DFT results

We ran HSE06 on In3Ga4P6As (R3m) and found that its calculated min. direct gap is 1.563 eV. We ran r2SCAN on MoP2 (molybdenum diphosphide) (Cmc21) (P = 12 GPa) and found that its calculated bandgap is 0.00 eV. Measurements on MoP2 (orthorhombic Cmc21) at ambient pressure find a band gap of 0 eV (metallic, no gap). When Cd2Mg2S3Se (Pmm2) is calculated with MACE-MPA-0 (machine-learned potential), the enthalpy of formation is -1.00 eV/atom. We ran r2SCAN on CrCuRbTe2 (I-4m2) and found that its D_calc is 5.283 g/cm³, its mean nearest-neighbor separation is 2.913 Å, its lattice parameter a is 4.338 Å, its c-axis lattice parameter is 15.24 Å and its ⟨d⟩ from the Cr site to its 8 NNs is 2.882 Å. When Hf2Ti4NiSb (Pm) (+1.6% biaxial strain in the (100) plane, other dimensions held) is calculated with HSE12s, the N(E) within ~0.2 eV of E_F is 0.758 states/eV per atom, the energy difference ΔE with respect to the unstrained lattice is 8.151 meV atom⁻¹ and the average in-plane stress (σ_xx + σ_yy)/2 (tensile > 0) is 4.368 GPa. When CuGaTe2 (copper gallium ditelluride) (Pm) (+0.8% (001) biaxial strain) is calculated with r²SCAN+D3(BJ), the lattice parameter a is 4.182 Å, the unit-cell parameter b is 4.153 Å, the c-axis lattice parameter is 6.022 Å, the D_calc is 6.171 g/cm³, the mean nearest-neighbor separation is 2.637 Å and the shortest Ga nearest-neighbour distance is 2.632 Å. Experimentally, unstrained CuGaTe2 (chalcopyrite, I-42d) has a density of 5.99 g/cm³. We ran PBEsol on Ni2CeP2 (I4/mmm) ((100) biaxial strain, ε_∥ = +1.6%, ε_⊥ = 0) (remark: doubtful: the average over energy may be far from the value at the Fermi level itself, and can even change the other way) and found that its N(E) within ~0.2 eV of E_F is 1.161 states/eV per atom. We ran CHGNet 0.3.0 (machine-learned potential) on K4HgP2 (R-3m) and found that its cell volume per atom is 35.8 A^3/atom. When K4HgP2 (R-3m) is measured, the volume is 35.78 Å³/atom (diffraction). We ran r²SCAN+D3(BJ) on GeP (germanium monophosphide) (P-3m1) (remark: doubtful: it relaxed to a cell whose proportions differ from the given one's by over 8%) and found that its isotropic shear modulus μ (Hill approximation) is 28.64 GPa, its E_Hill is 68.29 GPa, its elastic tensor component C11 is 163.8 GPa, its elastic tensor component C12 is 33.22 GPa, its elastic tensor component C13 is 17.00 GPa and its elastic tensor component C33 is 20.54 GPa. When Hg4Mg3Se2Te5 (R3m) (P = 2 GPa) is calculated with HSE06, the calculated min. direct gap is 0.664 eV. When ZnCd2MgTe4 (P3m1) is calculated with PBEsol, the cell volume per atom is 32.4 A^3/atom. We ran PBEsol on HgCN2 (R-3m) and found that its cell volume per atom is 13.9 A^3/atom. Measurements on HgCN2 (P21/c) find a volume of 15.25 Å³/atom (diffraction). When InLiC (P63/mmc) is calculated with PBEsol, the cell volume per atom is 14.7 A^3/atom. We ran PET-MAD-S 1.6 (machine-learned potential) on Si3GeC4 (Cm) (Cm order with 38% unlike pairs) and found that its cell volume per atom is 10.7 A^3/atom. We ran PBEsol+SOC on TiCaF5 (C2/c) and found that its net spin moment is 0.14 μB per atom. When Co3Nb2Ge (P63/mmc) is calculated with BEEF-vdW (remark: doubtful: it includes the strain energy of another functional's geometry), the enthalpy of formation is -0.27 eV/atom. We ran rSCAN on Al4CuCo2Mo (R-3m) and found that its calculated bandgap is 0.00 eV. When CdCu2GeSe2Te2 (C2) ((010) biaxial strain, ε_∥ = -2.4%, ε_⊥ = 0) is calculated with r2SCAN, the calculated bandgap is 0.27 eV. When AlB2-type CrB2 (P6/mmm) (-1% biaxial strain in the (0001) plane) is calculated with LDA, the net spin moment is 0.13 μB per atom. We ran r²SCAN+D3(BJ) on ZrTaTi2V2Ru2 (P-4m2) and found that its enthalpy of formation is -0.35 eV/atom. When GaIr2Fe4Ge (P-4m2) is calculated with r2SCAN, the elastic tensor component C13 is 191.5 GPa, the elastic tensor component C33 is 223.7 GPa, the elastic tensor component C44 is 121.1 GPa, the highest spin magnetic moment among all atomic sites is 3.001 Bohr magnetons, the isotropic Poisson ratio (VRH) is 0.370 and the aggregate compressional wave velocity V_P is 4.817 km s⁻¹. We ran HSE06 on CoCdF5 (Immm) (ferromagnetic configuration) and found that its calculated bandgap is 3.40 eV. We ran RPA@PBEsol on CrHfCN (Imma) (remark: doubtful: it includes the strain energy of another functional's geometry) and found that its relative energy vs. I-4m2 ordering is -5.890 meV atom⁻¹. We ran SCAN+rVV10 on SnZr4S10 (C2/m) and found that its electron effective mass is 0.65 m₀.